Calculations on Pd$_2$AgSb (Fm$\bar{3}$m) with mBEEF yield a calculated VBM–CBM gap of 0.00 eV.

Calculations on a neutral In vacancy (12-fold site) in Sr2IrAuIn4 (Amm2) (32-atom cell) with r2SCAN+D3(BJ)+SOC yield a density of states N(E) averaged over approximately E$_F$ ± 0.4 eV of 0.477 states/eV per atom.

With mBEEF, we obtain for a film with its surfaces parallel to the (10$\bar{1}$0) planes of MgYAl (about 9 Å thick, with Lu for the outermost Y) a density of states N(E) averaged over approximately E$_F$ ± 0.2 eV of 1.046 states/eV per atom.

Calculations on a (010)-oriented surface of MgCd$_2$STe$_2$ (Imm2) (19.9 Å film) with optB86b-vdW yield an ionization energy of 5.57 eV.

Calculations on a (11$\bar{2}$0)-oriented surface of K$_3$Cl$_2$I (P$\bar{3}$m1) (4.6 Å film) with HSE06 yield an ionization energy of 6.19 eV.

Calculations on a two-dimensional (2D) nanosheet of BiSb$_5$SeTe$_8$ (Cm) (2 layers) with LDA yield a calculated smallest direct gap of 0.471 eV.

With rMS-RPBEl, we obtain for the (10-10) surface of HfMo2N3 (P6322) (13.0 Å film) a density of states N(E) averaged over approximately E$_F$ ± 0.2 eV of 0.347 states/eV per atom.

Calculations on La$_3$NiCu$_3$ (C2/m) with vdW-DF yield a density of states N(E) averaged over approximately E$_F$ ± 0.4 eV of 0.798 states/eV per atom.

Calculations on the (100) surface of In3Al2AsSb4 (C2) (14.9 Å film) with LDA yield an ionization energy of 4.92 eV.

Calculations on a (100)-oriented surface of CsKS (P4/nmm) (15.1 Å film) with PET-MAD-S 1.6+D3(BJ) (machine-learned potential) yield a surface energy per unit area of 0.37 J/m².

Calculations on a (010)-oriented surface of CsZnInP$_2$ (C2/m) (6.2 Å film) with PET-OMat-S (machine-learned potential) yield a surface energy per unit area of 0.41 J/m².

With PBEsol, we obtain for a (110) film of TaNbVW (about 11 Å thick, with Hf for the outermost Nb) an average nearest-neighbour interatomic distance of 2.686 Å, a z$_{max}$ − z$_{min}$ of the atomic positions of 9.200 Å and a distance from a substituent to the closest unsubstituted atom of the slab of 2.829 Å.

With r2SCAN+SOC, we obtain for TaPd (P4/mmm) a heat of formation of -0.27 eV atom⁻¹.

Calculations on Bi$_{Se}$ (site 4 of 7) in Ta$_2$Mo$_2$SSe$_7$ (Pm) (1 in 14) with rVV10 yield an energy of substitution of 1.95 eV.

With MS-B86bl, we obtain for Au substituting for Ag in LuAgSn (P-62m) (16.7% Au) a density of states N(E) averaged over approximately E$_F$ ± 0.4 eV of 0.185 states/eV per atom.

Calculations on Cu$_{Bi}$ in eulytine (Bi$_4$Si$_3$O$_{12}$) (1 in 8) with HSE06 yield a calculated widest band gap in the vicinity of the Fermi level of 4.180 eV, a calculated energy gap between occupied and unoccupied states of 1.061 eV, a net magnetic moment of the simulation cell (spin only) of 2 μB and a maximum local spin moment of 0.979 μB. In the lab, undoped Bi4Si3O12 (I-43d) shows an optical gap of 4.35 eV (single crystal, transmission cut-off wavelength).